| formula | space group | case | experimental value | theory | remark | result |
|---|---|---|---|---|---|---|
| K5NaMnCl8 | Immm, #71 | - | - | PET-OMat-S (machine-learned potential) | - | shear modulus (Hill average) 8.80 GPa; Young's modulus (Hill average) 22.41 GPa; highest zone-centre vibration of the computed cell 189.7 cm⁻¹; energy of mixing from Na6MnCl8 and K6MnCl8 in the Fm-3m structure 10.80 meV/atom; Poisson's ratio (Hill average) 0.273; longitudinal speed of sound in a polycrystal 3.797 km/s |
| VSn2S3Se3 | Cm | sheet, 1 layer | - | DFT (LDA) | - | net magnetic moment 0.04 μB/atom |
| CaMgSi | P-6m2, #187 | - | CaMgSi (Pnma): volume = 22.93 Å³/atom (296 K, diffraction) | DFT-PBEsol | - | volume 22.8 Å³/atom |
| PtTe | R-3m, #166 | (10-11) surface, 10.1 Å thick film | - | PW91 | - | density of states within about 0.2 eV of the Fermi level 0.575 states/eV per atom |
| PdNiGe2 | Pmn2_1, #31 | - | - | DFT-PBEsol | - | formation energy -0.40 eV/atom |
| Mo2Se3Te | Pmm2, #25 | - | - | PBE+D3(BJ) | - | lattice constant a 3.333 Å; lattice constant b 13.05 Å; lattice constant c 5.763 Å |
| ferroelectric LiTaO3 | - | (11-20) surface, 10.3 Å thick film | - | HSE06@PBE | - | electron affinity 2.70 eV |
| ZnSnBr6 | R3, #146 | - | - | PBE+D3(BJ) | - | lowest optical phonon at the zone centre (negative if imaginary) 59.30 cm⁻¹; mean electronic relative permittivity 4.462; long-wavelength refractive index (mean over directions) 2.112 |
| WP2 | C2/m | As substituting for P (8-fold site), 1 in 24 | - | DFT-PBEsol | - | density of states within about 0.4 eV of the Fermi level 0.304 states/eV per atom |
| GaAs | - | (110) surface, 10.1 Å thick film | electron affinity = 4.07 eV (single crystal, (110) face, photoelectric threshold minus gap) | HSE06@PBE | - | electron affinity 3.89 eV |
| brezinaite (Cr3S4) | - | (001) surface, 5.4 Å thick film | - | PW91 | doubtful | surface energy 1.24 J/m2 |
| SnSi3Ge4 | Pmm2, #25 | In atom occupying a Si lattice site (site 2 of 2), 8.33% In-doped | - | DFT-PBE | - | calculated gap between filled and empty levels 0.000 eV |
| VSe2 | P-3m1 | - | - | rev-vdW-DF2 | not the ground state | net magnetic moment 0.09 μB/atom |
| Ti2IrNiGe2 | Pmn2_1, #31 | - | - | DFT (r2SCAN) | - | calculated band gap 0.00 eV |
| Hf2InC MAX phase | P6_3/mmc, #194 | Ag atom occupying an In lattice site, site fraction 1/8 | - | r²SCAN+rVV10 | - | density of states within about 0.4 eV of the Fermi level 0.321 states/eV per atom |
| Pd2Au | Cmcm, #63 | (001) surface, 4.0 Å thick film | - | DFT-PBEsol | - | mean distance to the nearest neighbour 2.717 Å; distance between the film's outermost nuclei 2.087 Å; shortest distance between two atoms 2.694 Å |